Computed values

According to revPBE+D3, chrysoberyl (beryllium aluminate) has a cell parameter a of 9.417 Å, a b lattice parameter of 5.483 Å and a cell parameter along the c axis of 4.433 Å. In experiments on it, a = 9.415, b = 5.481, c = 4.428 Å (diffraction, on the paper's own axes).
According to LAK, orthorhombic CsCuZrS3 [Cmcm] has a calculated min. direct gap of 0.99 eV. In the lab, CsCuZrS3 (Cmcm) shows a band gap of 1.42 eV (diffuse reflectance).
According to OFR2, cubic zinc selenide (remark: without LO-TO splitting) has a maximum zone-center phonon frequency (no LO-TO splitting) of 209 cm^-1. Experiment gives it a highest zone-centre phonon of 205 cm⁻¹ (zinc blende, powder, 300 K, Raman scattering).
According to B3LYP, rock-salt CaTe [Fm-3m] has a calculated bandgap energy of 2.95 eV. In the lab, it shows an optical gap of 4.1 eV.
According to BEEF-vdW, kieserite-type FeSO4·H2O has a compression modulus of 45 GPa. Experimentally, it has a bulk modulus of 45.2 GPa (high-pressure XRD).
According to DFT-LDA, orthorhombic barium magnesium fluoride [Cmc21] has a cell volume per atom of 13.6 Å^3/atom. When it is measured, the volume is 14.50 Å³/atom (200 K, diffraction).
According to vdW-DF3-opt2, tetragonal zirconium silicon sulfide [P4/nmm] (remark: without LO-TO splitting) has a maximum zone-center phonon frequency (no LO-TO splitting) of 344 cm^-1. Experiment gives it a highest zone-centre phonon of 347 cm⁻¹ (tetragonal PbFCl-type, single crystal, 300 K, Raman spectroscopy).
At the r²SCAN level, Heusler Ru2HfSn shows a cell parameter a of 6.399 Å.
At the PBE+D3 level, rock-salt lithium chloride [Fm-3m] shows a polycrystalline shear modulus G of 26.0 GPa, an effective isotropic Young modulus Y of 63.3 GPa, a Poisson coefficient ν in the isotropic approximation of 0.218, a single-crystal elastic constant C11 of 68.4 GPa, a single-crystal elastic constant C12 of 21.9 GPa and a single-crystal elastic constant C13 of 21.9 GPa. Experimentally, LiCl (Fm-3m) has a shear modulus of 19.23 GPa (rock salt, 295 K, Hill average of single-crystal constants, ultrasonic pulse), a Young's modulus of 47.97 GPa (NaCl structure, polycrystal, 298 K, Voigt-Reuss-Hill average of single-crystal constants, from single-crystal elastic constants), a Poisson's ratio of 0.248 (rock salt, 295 K, Hill average of single-crystal constants, ultrasonic pulse), a C11 of 49.27 GPa (single crystal, 300 K) and a C12 of 23.1 GPa (single crystal, 300 K).
According to r²SCAN+rVV10, K [Im-3m] has a longitudinal acoustic velocity (vL) of 2.48 km s⁻¹, a shear sound velocity of 1.23 km s⁻¹ and a characteristic Debye temperature Θ of 92.5 K. Measurements on K (Im-3m) find a longitudinal speed of sound of 2.23 km/s (298 K), a transverse speed of sound of 1230 m/s, or 1.23 km/s (bcc) and a Debye temperature of 100 K.
According to vdW-DF2, zircon-type holmium phosphate has a single-crystal elastic constant C33 of 340 GPa, a single-crystal elastic constant C44 of 71.8 GPa and a single-crystal elastic constant C66 of 19.2 GPa.
According to rev-vdW-DF2, antifluorite Na2S [Fm-3m] has a cell parameter a of 6.525 Å. In experiments on Na2S (Fm-3m), a = 6.539 Å (antifluorite).
According to rev-vdW-DF2, rhombohedral chromium tribromide has a net spin moment of 0.75 Bohr magnetons per atom. Measurements on it find a saturation moment per atom of 0.75 μB.
According to r²SCAN+rVV10, CaB4O7 [P21/c] has a formation enthalpy of -2.84 eV/atom. Experiment gives CaB4O7 (P21/c) a formation enthalpy of -3360.3 kJ/mol (single crystal, 298 K).
According to rVV10, rock-salt niobium carbide [Fm-3m] (remark: without LO-TO splitting) has a maximum zone-center phonon frequency (no LO-TO splitting) of 498 cm^-1. Experiment gives it a zone-centre TO phonon of 17 THz, or 567 cm⁻¹ (zone-centre optical mode, TO and LO not distinguished).
At the B3LYP level, Ba5Ta4O15 [P-3m1] shows a cell volume per atom of 14.8 Å^3/atom. As measured, it has a volume of 14.29 Å³/atom (298 K, diffraction).
According to r²SCAN+D4, triclinic Tl4Ta2S11 [P-1] has a formation enthalpy of -0.69 eV/atom.
At the r²SCAN+D3 level, tetragonal BaMn2P2 [I4/mmm] shows a longitudinal acoustic velocity (vL) of 4.70 km s⁻¹, a shear sound velocity of 2.80 km s⁻¹ and a characteristic Debye temperature Θ of 334 K. When it is measured, the Debye temperature is 348 K (ThCr2Si2-type tetragonal, single crystal, calorimetric, low-temperature heat capacity).
At the PBE0 level, barringerite (diiron phosphide) (remark: in the listed cell's axes, as a mean over any domains of the calculated Amm2 structure) shows a single-crystal elastic constant C11 of 217 GPa, a single-crystal elastic constant C12 of 66.0 GPa, a single-crystal elastic constant C13 of 74.0 GPa, a single-crystal elastic constant C33 of 172 GPa, a single-crystal elastic constant C44 of 72.8 GPa and a single-crystal elastic constant C66 of 75.2 GPa.
According to G0W0@r²SCAN, orthorhombic CsHoZnTe3 [Cmcm] (structure from r2SCAN with the rVV10 vdW correction) (remark: 4f levels left out) has a calculated bandgap energy of 2.72 eV. Experimentally, it has a band gap of 2.12 eV (orthorhombic, approximate).
At the PBEsol-1/2 level, β-gallium oxide (r2SCAN-optimized structure) shows a calculated bandgap energy of 4.60 eV. As measured, it has a band gap of 4.8 eV (approximate).
At the vdW-DF2 level, strontianite (strontium carbonate) [Pnma] shows a cell volume per atom of 13.7 Å^3/atom. Measurements on it find a volume of 12.84 Å³/atom (diffraction).
According to r²SCAN, γ-germanium nitride [Fd-3m] has a formation enthalpy of 0.01 eV/atom. When Ge3N4 (phase not stated) is measured, the formation enthalpy is -65.3 kJ/mol (298 K).
According to HSE06, corrected for spin-orbit coupling, orthorhombic BaI2 [Pnma] has a formation enthalpy of -2.00 eV/atom. When it is measured, the formation enthalpy is -144.5 kcal/mol, or -2.089 eV/atom (298 K).
At the PBE0 level, double perovskite Ca2AlTaO6 (remark: of the electrons alone, at long wavelengths) shows an optical index n of 1.95 and a linear birefringence of 0.0117.
At the HSEsol level, HgCl [I4/mmm] shows a calculated bandgap energy of 3.64 eV. Experimentally, HgCl (I4/mmm) has a band gap of 3.5 eV.
According to r²SCAN, FeGa3 [P42/mnm] has a cell parameter a of 6.185 Å and a cell parameter along the c axis of 6.495 Å. When it is measured, a = 6.26, c = 6.58 Å (diffraction).
According to vdW-DF2, cubic LaRu4Sb12 [Im-3] has a cell volume per atom of 27.1 Å^3/atom.
At the GGA-PBEsol level, B2 ruthenium aluminide shows a cell parameter a of 2.977 Å. When RuAl (Pm-3m) is measured, a = 2.992 Å (quoted from Fleischer et al.).
According to PBE0, rhombohedral CuSiO3·H2O [R-3] has a cell volume per atom of 10.0 Å^3/atom. Experimentally, it has a volume of 9.92 Å³/atom (diffraction).
At the r²SCAN+D3 level, cubic BAs [F-43m] shows a high-frequency relative permittivity of 9.27.
According to r²SCANh, defect chalcopyrite HgGa2S4 [I-4] (on the r2SCAN structure) has a calculated min. direct gap of 2.64 eV. Experimentally, it has a smallest direct gap of 2.84 eV.